Crystal & Symmetry & System & Functional & Remark & Result & lab value \\
\hline
hcp lanthanum & P6_3/mmc & (0001)-plane biaxial strain: +0.8% & PBEsol+SOC & - & DOS near EF (about ±0.2 eV) 1.994 states/eV per atom & - \\
TaHfSe4 & P-6m2 & on the lattice of TaMoSe4 & PBE+D3(BJ) & - & DOS near EF (about ±0.2 eV) 0.523 states/eV per atom & - \\
NbN & Fm-3m & - & PBE & - & DOS near EF (about ±0.2 eV) 0.480 states/eV per atom; mean Fermi velocity ⟨vF⟩ 8.401 10⁵ m/s & - \\
orthorhombic Bi2RuTiO6 & Pmm2 & - & r2SCAN & - & DOS near EF (about ±0.2 eV) 0.284 states/eV per atom & - \\
hexagonal Ti3Co3GeSi2 & P-6 & uniaxially strained by -1.2% along [1-100] & LDA & - & DOS near EF (about ±0.2 eV) 0.731 states/eV per atom; E_strain 1.376 meV per atom; uniaxial tensile stress (negative in compression) -3.140 GPa & - \\
rock-salt zirconium carbide & - & - & PBEsol & - & DOS near EF (about ±0.2 eV) 0.154 states/eV per atom; mean Fermi velocity ⟨vF⟩ 5.642 10⁵ m/s & - \\
hexagonal antimony & P6_3/mmc & - & r2SCAN & doubtful & DOS near EF (about ±0.2 eV) 0.439 states/eV per atom; total-energy difference E − E_Pm-3m 117.1 meV per atom & - \\
orthorhombic NbTi2Al6 & C222 & - & SCAN & - & DOS near EF (about ±0.2 eV) 0.993 states/eV per atom & - \\
tetragonal Zr2Ni & I4/mcm & at 2 GPa & PBEsol & - & DOS near EF (about ±0.2 eV) 1.007 states/eV per atom; melting point 1330 K & Zr2Ni (I4/mcm) at ambient pressure: melting point 1383 K (solidus and liquidus determinations) \\
NaLaFeTaO6 & F-43m & - & PBEsol & - & DOS near EF (about ±0.2 eV) 0.378 states/eV per atom; spin polarization around the Fermi energy -100 %; largest local spin magnetic moment μ_spin 0.904 μ_B & - \\
trigonal VMo3N4 & P-3m1 & - & LDA & - & DOS near EF (about ±0.2 eV) 0.433 states/eV per atom & - \\
cubic BaSrNiSbO6 & F-43m & - & r2SCAN & doubtful & DOS near EF (about ±0.2 eV) 0.153 states/eV per atom & - \\
orthorhombic TiW & Cmmm & - & PBE & - & DOS near EF (about ±0.2 eV) 1.402 states/eV per atom; mean Fermi velocity ⟨vF⟩ 3.972 10⁵ m/s & - \\
C15 Laves phase BaPd2 & Fd-3m & +2.4% equibiaxial strain in (001), other strain components zero & PBEsol & doubtful & DOS near EF (about ±0.2 eV) 0.247 states/eV per atom & - \\
NbSSe & - & sheet, +1.5% biaxial strain in its plane & PBE & - & DOS near EF (about ±0.2 eV) 0.976 states/eV per atom; E_strain 5.786 meV per atom; mean in-plane stress (σxx + σyy)/2 (negative in compression) 1.848 N/m & - \\
trigonal VSnS3Se & P3m1 & - & PBE+D3(BJ) & doubtful: the average over energy may be far from the value at the Fermi level itself, and can even change the other way & DOS near EF (about ±0.2 eV) 0.259 states/eV per atom & - \\
NbMoS3Se & P3m1 & at 2 GPa & PBE+D3(BJ) & - & DOS near EF (about ±0.2 eV) 0.464 states/eV per atom & - \\
rhombohedral HfNb4C2N3 & R3m & (0001)-plane biaxial strain: +1.6% & r²SCAN+rVV10 & - & DOS near EF (about ±0.2 eV) 0.360 states/eV per atom & - \\
tetragonal WTi2 & I4/mmm & (001)-plane biaxial strain: -1.5% & optB88-vdW & - & DOS near EF (about ±0.2 eV) 1.636 states/eV per atom; mean Fermi velocity ⟨vF⟩ 2.873 10⁵ m/s & - \\
hexagonal TiHI & P6_3/mmc & - & PBE & - & DOS near EF (about ±0.2 eV) 0.989 states/eV per atom; spin polarization around the Fermi energy 99.64 %; largest local spin magnetic moment μ_spin 1.308 μ_B & - \\
cubic triiron silicide & Pm-3m & cell parameters taken from Fe3Ge & PBE & - & DOS near EF (about ±0.2 eV) 0.756 states/eV per atom; mean Fermi velocity ⟨vF⟩ 2.507 10⁵ m/s; spin polarization around the Fermi energy -58.44 %; largest local spin magnetic moment μ_spin 2.177 μ_B & unstrained Fe3Si (Fm-3m): ordered moment 2.4 μB (for Fe) \\
cubic tantalum & Fm-3m & - & LDA & - & DOS near EF (about ±0.2 eV) 1.196 states/eV per atom; mean Fermi velocity ⟨vF⟩ 5.856 10⁵ m/s & - \\
rhombohedral iron(III) sulfide & R-3c & - & PBE & doubtful & DOS near EF (about ±0.2 eV) 0.349 states/eV per atom & - \\
Cr3Se4 & - & sheet & LDA & - & DOS near EF (about ±0.2 eV) 0.476 states/eV per atom; spin polarization around the Fermi energy 86.00 %; largest local spin magnetic moment μ_spin 3.837 μ_B & - \\